Simulation summary

With GGA-PBEsol, we obtain for Sr6Hg4SnGe3 (C2) a volume of 30.1 Å³/atom.
Calculations on CuNiSr$_{2}$ (P6$_{3}$/mmc, hexagonal) with GGA-PBEsol yield a volume of 28.8 Å³/atom.
Calculations on ordered Cd$_{0.75}$Hg$_{0.25}$S (Pm-3m, cubic) with GGA-PBEsol yield a volume of 19.9 Å³/atom.
Calculations on AlSr$_{2}$BaO (P4/mmm, tetragonal) with DFT-LDA yield a volume of 27.1 Å³/atom.
Calculations on Sn$_{4}$Ni$_{3}$ (R-3m, rhombohedral) with GGA-PBEsol yield a volume of 17.9 Å³/atom. Experiment gives Sn4Ni3 (C2/m) a volume of 17.86 Å³/atom (diffraction).
With r2SCAN+D3(BJ), we obtain for Zn$_{2}$CdSe$_{3}$ (P2$_{1}$/m, monoclinic) a volume of 23.1 Å³/atom.
Calculations on ZnCa$_{5}$O$_{6}$ (C2/m, monoclinic) with rigid-ion Morse (force field) yield a volume of 12.9 Å³/atom.
With BEEF-vdW, we obtain for Mg6Pd2AlGa (Pmm2) (remark: doubtful: it relaxed to a cell whose proportions differ from the given one's by over 8%) a volume of 19.5 Å³/atom.
Calculations on ZnPbAsSb (I212121) with DFT-LDA yield a volume of 28.7 Å³/atom.
With HSE06 hybrid DFT, we obtain for ZnSe (R3m) a volume of 23.2 Å³/atom. In the lab, ZnSe (F-43m) shows a volume of 22.55 Å³/atom (diffraction).
With PET-OMAD-S (machine-learned potential), we obtain for Pt$_{2}$WMoNbSi$_{6}$ (Cm, monoclinic) a volume of 14.3 Å³/atom.
Calculations on InCo$_{2}$U$_{2}$ (P4/mbm, tetragonal) with r2SCAN meta-GGA yield a volume of 17.7 Å³/atom.